DFT results

- CoPd2Ni (Pmm2): PET-OMat-S (machine-learned potential) volume 13.2 A^3/atom
- AuGa3 (Amm2): PBEsol volume 17.8 A^3/atom
- ZnMn3O7 (R-3): MACE-MPA-0 (machine-learned potential) volume 11.4 A^3/atom
- Sr2HfTiO6 (I4/m), +3.6% biaxial strain in the (001) plane: PBEsol volume 13.3 A^3/atom
- CdZnGa4O8 (C2/m): SevenNet-0 (machine-learned potential) volume 11.3 A^3/atom
- orthorhombic MgSiN2 (Pna21), -2% uniaxial deformation along [100]: SevenNet-0 (machine-learned potential) volume 10.8 A^3/atom
- monoclinic WP2: LDA volume 14.3 A^3/atom [experiment: volume = 14.60 Å³/atom (diffraction)]
- Y3ScCu4 (Im-3m), +1.5% equibiaxial strain in (001): PET-MAD-S 1.6 (machine-learned potential) volume 20.2 A^3/atom
- half-Heusler HfCoBi: LDA volume 18.4 A^3/atom
- SnMoO4F2 (Pmmm), at 2 GPa: PBE volume 15.4 A^3/atom
- ZrO2 (P42/nmc): PBEsol volume 11.1 A^3/atom [experiment: volume = 11.13 Å³/atom (diffraction)]
- VWO5 (I4mm): CHGNet 0.3.0 (machine-learned potential) volume 17.4 A^3/atom
- PtPdNi2 (C2/m), +2% uniaxial strain along [100]: BLYP volume 14.3 A^3/atom
- BN (P-6m2): GFN1-xTB (tight binding) volume 9.3 A^3/atom [experiment: BN (F-43m): volume = 5.91 Å³/atom (diffraction)]
- Si5C3 (Cm): optB88-vdW volume 12.5 A^3/atom
- Ru4Ge3Sn (R3), +2.4% equibiaxial strain in (0001): MACE-MPA-0 (machine-learned potential) volume 15.9 A^3/atom